{"compound": "PtRuNi2Si4", "space_group": "Pm", "system": "+1.6% biaxial strain in the (001) plane, other dimensions held", "method": "DFT-r2SCAN", "computed band gap Eg [eV]": 0.0}
{"compound": "ordered Ir2Si0.5Ge0.5", "space_group": "P-6m2, No. 187", "method": "DFT-PBEsol", "E_form [eV atom⁻¹]": -0.2}
{"compound": "B7P3Sb4", "space_group": "R3m, No. 160", "method": "DFT-PBEsol", "crystallographic density Dx [g/cm^3]": 5.130, "average nearest-neighbour interatomic distance [Å]": 2.068, "cell length a [Å]": 3.497, "lattice parameter c [Å]": 60.11, "average of the 4 shortest interatomic distances from the B site [Å]": 2.146}
{"compound": "cadmium germanium diphosphide", "space_group": "R3m, No. 160", "system": "at 12 GPa", "method": "SevenNet-l3i5 (machine-learned potential)", "V/N [A^3/atom]": 20, "lab value": "CdGeP2 (I-42d) at ambient pressure: volume = 22.15 Å³/atom (diffraction)"}